Simulation summary

* Ca2LaCP [P4mm], at 2 GPa: r2SCAN meta-GGA electronic DOS in a window of about ±0.2 eV centered on the Fermi energy 0.059 states/eV per atom
* ordered WS0.25Se1.75 [P3m1], +1.2% uniaxial strain along [1-100]: PBE+D3(BJ) cell volume per atom 20 Å³/atom
* ordered CdSe0.2Te0.8 [I4/mmm]: rev-vdW-DF2 B0 51 GPa
* ordered GeS0.25Se0.75 [Pm]: rev-vdW-DF2 ΔHf -0.3 eV/atom
* ordered Sn0.5Ge0.5O [Cmc21]: rev-vdW-DF2 hole effective mass (harmonic mean over directions) 1.007 m₀
* AlB2-type tungsten diboride: GGA-PBEsol electronic DOS in a window of about ±0.2 eV centered on the Fermi energy 0.456 states/eV per atom, mean Fermi speed 7.540 10⁵ m/s
* lithium silver antimonide Li2AgSb [Cmcm]: PBEsol+D3 (remark: without LO-TO splitting) highest optical phonon frequency at Γ 440 cm⁻¹
* Cd4S2SeTe [Cm], -1% biaxial strain in the (001) plane: r2SCAN meta-GGA hole effective mass (harmonic mean over directions) 0.333 m₀, E(ε) − E(0) 1.371 meV/atom, average in-plane stress (σxx + σyy)/2 (tensile > 0) -0.664 GPa
* potassium scandium titanium oxide KScTi2O6 [Amm2]: GGA-PBEsol cell volume per atom 12 Å³/atom
* In [Pm-3m]: rev-vdW-DF2 cell volume per atom 29 Å³/atom [measured: In (I4/mmm): volume 26.14 Å³/atom (diffraction)]
* yttrium niobate [Cmmm]: GGA-PBE (remark: without LO-TO splitting) highest optical phonon frequency at Γ 763 cm⁻¹ [measured: YNbO4 (M fergusonite (monoclinic), C2/c): highest zone-centre phonon 832 cm⁻¹ (Raman-active modes only, Raman spectroscopy)]
* GeSSe, sheet: rSCAN (remark: doubtful) ionization potential (IP) 6.2 eV
* SnSiSSe3, sheet: HSE06 hybrid DFT calculated band gap 0.6 eV
* zirconia [Pca21]: GGA-PBEsol lowest optical phonon frequency at Γ (imaginary shown as negative) 125.1 cm⁻¹, mean high-frequency relative permittivity 5.524, static refractive index n(0) averaged over directions 2.350 [measured: ZrO2 (phase not stated): electronic permittivity 4.8 (from refractive index squared), refractive index 2.19 (average index)]
* ordered Zr0.5Ti0.5N [P4/mmm]: MACE-MPA-0 (machine-learned potential) relative energy vs. the P3m1 polymorph 37.67 meV/atom
* PbGeSiO6 [P2]: r2SCAN meta-GGA ΔHf -1.7 eV/atom